First-principles data

According to r2SCAN shifted to the HSE06 gap, Ba(BrO3)2·H2O (space group C2/c, no. 15) has a refractive index at 589 nm (at 23° from a) of 1.73, a refractive index at 589 nm (along b) of 1.74 and a refractive index at 589 nm (at 64° from c) of 1.86. In experiments on Ba(BrO3)2·H2O (C2/c), the refractive index is 1.65 (powder, at 589 nm, least principal value, grain immersion in white light).

At the r2SCAN level, yttrium dodecaboride (YB12) (space group Fm-3m, no. 225) shows an interband ε2 (3 eV) of 9.3 and an interband ε2 (5 eV) of 7.5.